Simulation summary

crystal  space group  system  theory  remark  result  lab value
BaPdS₂  Cmcm  -  PET-OMat-S+D3(BJ) (machine-learned potential)  -  mean atomic volume 25.1 A^3/atom  -
CuIn2AsTe2  I-4m2  neutral Cu-on-In antisite, 30-atom cell  r2SCAN  -  computed HOMO-LUMO gap 0.000 eV  -
epsilon1-Cu3Ge  Pmmn  -  vdW-DF3-opt1  doubtful: it includes the strain energy of another functional's geometry  formation energy per atom 0.00 eV/atom  -
HfNbAg  -  (100)-cut slab, about 8 Å thick, with Au for the outermost Ag  r2SCAN  -  density of electronic states g(E) within roughly 0.2 eV on either side of the Fermi level 0.759 states/eV per atom  -
KLiCu₂Br₄  I222  -  LDA  -  electron effective mass 0.48 mₑ  -
Sc₈SiAs₃Te₄  R-3m  -  PBEsol  -  density of electronic states g(E) within roughly 0.4 eV on either side of the Fermi level 0.393 states/eV per atom  -
Sn₂Ge₂SSe₃  Cm  -  r2SCAN  -  cell length a 6.960 Å; unit-cell edge length b 4.021 Å; lattice parameter c 14.61 Å; mass density 5.360 g cm⁻³; average nearest-neighbor distance ⟨d_NN⟩ 2.707 Å; S–neighbour distance averaged over the 6 closest atoms 2.893 Å  -
rocksalt thorium monocarbide  Fm-3m  (001) surface plane, 7.9 Å film  PBEsol  -  specific surface energy 1.05 J/m^2  -
NbIr  -  (101) film, about 9 Å thick, with V for the outermost Nb  PBEsol+DMFT  -  computed E_g 0.00 eV  -
Y₂SiS  I4₁/amd  point defect Cl_{S}, 25% Cl  N12-SX  -  density of electronic states g(E) within roughly 0.4 eV on either side of the Fermi level 0.141 states/eV per atom  -
Np  P4/nmm  -  PBEsol  -  mean atomic volume 17.7 A^3/atom  Np (Pnma): volume 19.22 Å³/atom (diffraction)
HfOsAs  P-62m  (10-10) surface plane, 22.5 Å film  HSE06  doubtful: it includes the strain energy of another functional's geometry  specific surface energy 2.25 J/m^2  -